Simulation summary

formula, symmetry, case, theory, remark, result, expt.
hexagonal GaS, -, -, r2SCAN+D4, -, heat of formation -0.78 eV per atom, "formation enthalpy -210 kJ/mol (298 K, thermochemical tables)"
triplite Mn2(PO4)F, -, (10-1) slab, r2SCAN+U, -, ionization potential 6.22 eV, -
BaNb4O6, P4/mmm, (001) surface, r²SCAN, -, E_surf 1.13 J m-2, -
NiRhSn4, P4/mmm, "gap: HSE06, wavelength: 228, period: 100, width: 30, height: 150", "Meep, on r2SCAN", -, wire-grid PER at 228 nm 23.9 dB; WGP transmittance at 228 nm 49 %, -
stishovite (SiO2), P4_2/mnm, (100) slab, r²SCAN, -, ionization potential 8.93 eV, SiO2 (amorphous): ionisation energy 9.4 eV
NaNiIO6, P312, -, "strained cells' levels (r2SCAN, without spin-orbit coupling)", -, deformation potential constant for holes 0.4 eV, -
Sc2OSe2, C2/m, -, Boltzmann equation in r2SCAN, -, "relative coherence contribution to the lattice thermal conductivity at 300 K (BTE, r2SCAN) 3.15 %; ratio of maximum to minimum directional lattice thermal conductivity at 300 K from the Boltzmann transport equation with the r2SCAN functional 2.50; lattice thermal conductivity along the least conductive direction at 300 K (r2SCAN) 4.29 W/m-K; average frequency-normalised phonon linewidth at 300 K (Boltzmann transport, r2SCAN) 1.43 %; κ_l,avg (300 K, phonon BTE, r2SCAN) 7.16 W/m-K", -
LaMoO4, P21/c, -, r2SCANh, without LO-TO splitting, maximum zone-center phonon frequency (no LO-TO splitting) 860 1/cm, -
In3Se2, R-3m, -, "Meep, on r2SCAN+rVV10", -, dense-line contrast of the mask 94.4 %; best focus (BF) difference between two pitches on the photomask 11.1 nm, -
LuInO3, R-3, "temperature: 300, mass of: Lu, mass: 88.9", "Boltzmann equation in the hybrid HSE06, with Lu's mass set to 88.9", -, "off-diagonal share of the phonon thermal conductivity at 300 K in an HSE06 BTE calculation with the mass of one atomic species changed 2.73 %; four-phonon scattering fraction for heat-carrying phonons at 300 K (BTE, HSE06, one element's mass changed) 3.8 %; 50% heat accumulation mean free path Λ_50 at 300 K from the Boltzmann transport equation (HSE06, mass substitution on one element) 90.8 nm; HSE06 phonon BTE thermal conductivity in the a direction at 300 K with a modified mass for one atomic species 12.68 W/m-K; HSE06 phonon thermal conductivity in the b direction at 300 K from Boltzmann transport theory with one element's mass artificially altered 12.68 W/m-K; c-axis κ_L at 300 K (HSE06, phonon BTE, one element's mass modified) 12.33 W/m-K", -
BiTa7O19, P-6c2, -, G₀W₀@r2SCAN, -, "computed lowest direct QP bandgap (G0W0, before subtracting the exciton binding energy) 4.84 eV", -
In3AlO6, R-3, -, "PBEsol, with HSE06's band energies", -, "momentum relaxation time τ_m for holes 6 fs; mobility of holes in the c direction for tetragonal, trigonal or hexagonal symmetry 3 cm²/Vs; μ_h (best axis, full matrix elements) 3 cm²/Vs; abs(S) at n_h = 10¹⁸ cm⁻³ (same model) 730 μV K⁻¹; valence-band DOS mass m*_DOS based on HSE06 band energies 11.70 m₀; basal-plane electron mobility (tetragonal, trigonal or hexagonal crystal) 400 cm²/Vs", -
RhPdSn, Pnma, (210) surface, r²SCAN, -, E_surf 1.33 J m-2, -
Li2MgGeO4, Pmn21, -, "at 0 K, r2SCAN", -, maximum r_ij^S 1.74 pm/V; maximum clamped n³r/ε (ε along the applied field) 1.30 pm/V; clamped Pockels figure of merit n³r maximised over direction 8.3 pm/V, -
Ga2SiTe, I-42d, -, HSE06, -, computed band gap 1.45 eV, -
AsSe2, P21, "temperature: 600, bands: hse06, carriers: electrons, doping: 19", r2SCAN's bands fitted to HSE06's (with spin-orbit coupling), -, E_CBM − E_VBM of the bands used (HSE06+SOC) 1.34 eV, -
Ca3Al2O6, P1, -, DD-RSH-CAM, -, computed band gap 7.35 eV, -
Tc2Si, Pnma, spin-orbit: if heavy, linear response in r2SCAN, -, electron-phonon mass enhancement parameter λ 0.85, -
Sc2SeS, R-3m, -, anisotropic Eliashberg theory in r2SCAN, -, "anisotropic Eliashberg T_c (r2SCAN, with any spin-orbit correction) 1.4 K", -
Ag2BeSnS4, I-42m, -, DD-RSH-CAM with spin-orbit coupling, -, computed band gap 1.85 eV, -
monoclinic Sr2CdWO6, -, -, r²SCAN, -, "κ_L along a at 300 K (BTE, r2SCAN) 2.67 W/m-K; BTE-calculated b-direction phonon thermal conductivity κ_ph at 300 K in r2SCAN 2.52 W/m-K; κ_ph ∥ c (300 K, BTE, r2SCAN) 2.78 W/m-K; phonon MFP at 50% of cumulative κ_L at 300 K from the Boltzmann transport equation with r2SCAN 20.1 nm; average lattice thermal conductivity κ_L at 300 K without isotope scattering (Boltzmann transport equation, r2SCAN) 2.71 W/m-K; fractional four-phonon contribution to the inverse lifetime of heat-carrying phonons at 300 K from Boltzmann transport theory at the r2SCAN level 10.4 %", -
L12 Sc3In, -, -, "r2SCAN, with independent particles", -, imaginary refractive index k of the film at 365 nm 2.07; refractive index n of the film at 365 nm 2.20, -
La3Au8Al3, Immm, -, r²SCAN, -, ρ_calc 11.60 g/cm3; energy above the lowest-energy combination of other phases 65 meV/atom; cohesion energy 4.30 eV per atom; electronic density of states at the Fermi level N(E_F) 0.49 per eV per atom, -
ordered Mg0.8Cd0.2Se, I-4, -, r2SCAN+rVV10, -, heat of formation -1.30 eV per atom, -